BaNaAs (F-43m, #216) was studied in SCAN0, where its theoretical band gap E_g equals 2.39 eV.
Within HSEsol, PtCuCaSi2 (I-4m2, #119) is found to have a theoretical band gap E_g of 0.00 eV.
BiSn6Au3Sb2 (C2/m, #12) (-1.5% [001] uniaxial strain) was studied in MVS, where its theoretical band gap E_g equals 0.00 eV.
orthorhombic CaGeO3 perovskite (+1% [001] uniaxial strain) was studied in r²SCAN, where its theoretical band gap E_g equals 2.83 eV.
Within AM05, Al7P4Sb3 (R3m) is found to have a theoretical band gap E_g of 0.24 eV.
ordered Cs0.5K1.5Te (P-4m2, #115) (in the unit cell of CsK3Se2) was studied in TASK, where its theoretical band gap E_g equals 4.50 eV.
Hf3As4 (I-43d, #220) was studied in HISS+SOC, where its theoretical band gap E_g equals 0.00 eV.
Within DD-RSH-CAM, TlPtHfLi (F-43m, #216) is found to have a theoretical band gap E_g of 1.02 eV.
Within r²SCAN+rVV10, Co2RuFeZr2Sc2 (I4mm, #107) (-1.2% isotropic strain within the (001) plane) is found to have a theoretical band gap E_g of 0.00 eV.
AlAg5 (P4/mmm, #123) (1.5 GPa) was studied in AM05, where its theoretical band gap E_g equals 0.00 eV.
Within mBJ, AlB7N8 (P3m1, #156) ((0001) plane strained biaxially by +1%, remaining dimensions unchanged) is found to have a theoretical band gap E_g of 4.96 eV.
ordered Rb2S0.5Se0.5 (P4/mmm, #123) (-0.5% isotropic strain within the (001) plane) was studied in LDA, where its theoretical band gap E_g equals 1.63 eV.
Within HISS, V4NiGa (Cmmm) is found to have a theoretical band gap E_g of 0.00 eV.
Ga6InP7 (Imm2, #44) (+2.4% isotropic strain within the (001) plane) was studied in B1WC, where its theoretical band gap E_g equals 1.94 eV.
In the lab, SnO2 (Pbcn) shows a band gap of 3.74 eV (film, optical transmission). Within HSE06, α-PbO2-type SnO2 (Pbcn, #60) (+2.4% isotropic strain within the (001) plane) is found to have a theoretical band gap E_g of 2.81 eV.
ordered In0.5Ga0.5S (P21/m, #11) (+2.4% isotropic strain within the (010) plane) was studied in r²SCANh, where its theoretical band gap E_g equals 1.74 eV.
Within HSE06, Ru6CrTi (P4/mmm, #123) is found to have a theoretical band gap E_g of 0.00 eV.
TlK2PO4 (I-42m, #121) was studied in HLE16, where its theoretical band gap E_g equals 4.85 eV.
Al5PBi2Sb2 (Imm2) was studied in r²SCANh, where its theoretical band gap E_g equals 1.26 eV.
Within HSE06, ordered Ti2Se0.5S0.5 (P-6m2, #187) (in the unit cell of Hf4SeS) is found to have a theoretical band gap E_g of 0.00 eV.
Bi3S3O2 (I4/mmm, #139) was studied in rVV10, where its theoretical band gap E_g equals 0.37 eV.
AlGa2N2P (Cm, #8) was studied in HISS+SOC, where its theoretical band gap E_g equals 1.41 eV.
ordered Cd0.2Zn0.8Te (R3m, #160) was studied in HISS, where its theoretical band gap E_g equals 2.26 eV.
ZrCa6Se8 (Fm-3m, #225) (+2.4% isotropic strain within the (111) plane) was studied in HSE06, where its theoretical band gap E_g equals 2.48 eV.
KCaI3 (Cmcm) was studied in HSE06, where its theoretical band gap E_g equals 4.71 eV.
Measurements on unstrained ZrS3 (ZrSe3 type, P21/m) find an optical gap of 2.2 eV (optical absorption). ZrS3 (P21/m, #11) (+2.25% axial strain along [100] at fixed cross-section) was studied in HSE06+D3(BJ), where its theoretical band gap E_g equals 1.95 eV.
Within vdW-DF2, PbMg2SiSb4 (I-4, #82) is found to have a theoretical band gap E_g of 0.00 eV.
Within PBEsol, CSi3 (Pmn21) is found to have a theoretical band gap E_g of 0.00 eV.
Zn2Mg2STe3 (Pmm2, #25) was studied in HSE06, where its theoretical band gap E_g equals 2.06 eV.
ZrBi2CaO6 (R-3, #148) was studied in optB88-vdW, where its theoretical band gap E_g equals 2.39 eV.
When LaScO3 (Pnma) is measured, the band gap is 6.0 eV (onset of optical conductivity). LaScO3 (C2/c, #15) was studied in DSH, where its theoretical band gap E_g equals 6.79 eV.
ordered HgS0.4Se0.6 (R3m, #160) (in the unit cell of Cd5S2Se3) was studied in HSE06, where its theoretical band gap E_g equals 0.00 eV.